Simulation summary

With r²SCAN+D3(BJ), we obtain for trigonal In₃Al₃SbP₂As₃ in #157 a bulk modulus K of 69 GPa.
With DFT (PBEsol), we obtain for B2 ScRu in #221 a bulk modulus K of 156 GPa.
With DFT (r2SCAN), we obtain for tetragonal MoGeSi in #107 (remark: doubtful: it includes the strain energy of another functional's geometry) an E_f of -0.26 eV per atom.
With r²SCAN+D4, we obtain for a nanosheet of γ-GaSe in #160 (3-layer-thick film) an ionization potential (IP) of 5.57 eV. Measurements on GaSe (P-6m2) find an ionisation energy of 5.4 eV (ultraviolet photoemission in ultrahigh vacuum).
With PBE+D3(BJ), we obtain for a nanosheet of rhombohedral WSSe in #160 (layer count 1) a cleaving energy of 0.59 J m-2.
With rev-vdW-DF2, we obtain for a nanosheet of rhombohedral MnTiSe₃ in #160 (3-layer-thick film) (remark: not the ground state) a net magnetization of 0.94 μB per atom.
Calculations on rhombohedral RhCo₄Ni₂(11-20) surface in #160 (6.4 Å thick layer) with SevenNet-l3i5 (machine-learned potential) yield a surface energy of 2.55 J m-2.
Calculations on monoclinic ordered Sn₀.₅Ge₀.₅O₂(010) surface in #14 (7.4 Å thick layer) with DFT (PBE) yield an ionization potential (IP) of 7.30 eV.
With PBEsol+D3, we obtain for α-Li₂O(311) surface (12.6 Å thick layer) an electron affinity of 1.49 eV.
With DFT (PBEsol), we obtain for Ti substituting for Nb (site 2 of 3) in TaNbC2 in P1 (1 in 6) a ΔE_sub of -0.82 eV.
With DFT-LDA, we obtain for a nanosheet of romarchite (SnO) (2-layer-thick film) an ionization potential (IP) of 4.56 eV. When SnO (P4/nmm) is measured, the ionisation energy is 4.65 eV (film, p-type, measured in air, photoelectron spectroscopy in air).
With r²SCAN+rVV10, we obtain for the (100) surface of Sr2MgB2O6 in C2/m (4.0 Å film) an electron affinity of 1.20 eV.
Calculations on the (010) surface of ZnTiO3 in Pna21 (7.6 Å film) with DFT (PBE) yield an average distance from each atom to its closest neighbor of 1.875 Å, an extent of the slab's atomic coordinates along the surface normal of 7.361 Å and a minimum atomic pair distance r_min of 1.763 Å.
With DFT (PBEsol), we obtain for rhombohedral CdCrSe₂ in #160 a density of states N(E) averaged over approximately E_F ± 0.2 eV of 0.524 states/eV per atom, a mean carrier speed at the Fermi energy of 2.958 10⁵ m/s, a near-E_F spin polarization of 100 % and a max. atomic spin moment m_s of 3.580 μB.
Calculations on a sheet of MgSn3O4 in I4mm (2 layers) with PBE+D3(BJ) yield a cleaving energy of 0.52 J m-2.
With DFT (r2SCAN), we obtain for a Mo_Ta center in hexagonal ordered Ta₀.₂Nb₀.₈N in #187 (site fraction 1/4) a density of states N(E) averaged over approximately E_F ± 0.4 eV of 0.080 states/eV per atom.